Calculated properties

B-alpha CsSnI3, -1.2% uniaxial strain along [111] / GGA-PBEsol / strain energy 0.250 meV per atom / uniaxial stress (tension positive) -0.140 GPa
ordered GeHf0.5Ti0.5O3 (Fm-3m) / DFT-LDA / conduction-band effective mass 0.27 mₑ
rock-salt MgS (Fm-3m) / DFT-LDA / theoretical direct gap Eg,dir 3.817 eV
Hf3Zr2N5 (R-3m) / GGA-PBEsol / ρ_calc 11.35 g/cm^3 / avg. NN distance rNN 2.240 angstrom / a 3.192 angstrom / c 39.19 angstrom / average distance from the Zr site to its 6 nearest neighbors 2.294 angstrom
Pd2Si (P63/mmc), at 20 GPa / DFT-LDA / cell volume per atom 12.5 Å³ per atom [observed: Pd2Si (P-62m) at ambient pressure: volume = 13.94 Å³/atom (diffraction)]
rock-salt AlP (Fm-3m) / GGA-PBEsol / heat of formation -0.37 eV atom⁻¹ [observed: AlP (F-43m): formation enthalpy = -164.5 kJ/mol (298 K, relative to white phosphorus)]
ordered In0.5Ga0.5S0.5Se0.5 (R3m) / r²SCAN+rVV10 / conduction-band effective mass 0.15 mₑ
MgZn3Cd2O6 (Cm), -2% biaxial strain in the (100) plane / PW91 / theoretical direct gap Eg,dir 0.645 eV
SnSTe (P-6m2) / PBE+D3(BJ) / heat of formation -0.10 eV atom⁻¹
Pb4SnSeTe4 (P4mm) / MACE-MPA-0 (machine-learned potential) (remark: doubtful: it includes the strain energy of another functional's geometry) / heat of formation -0.23 eV atom⁻¹
Ta2NbSi6 (C222), +3% biaxial strain in the (001) plane / r²SCAN / theoretical E_gap 0.00 eV
GaSbSeTe2 (Imm2), +1% uniaxial strain along [001] / GGA-PBEsol (remark: doubtful) / D(E) averaged from about 0.2 eV below to about 0.2 eV above EF 0.348 states/eV per atom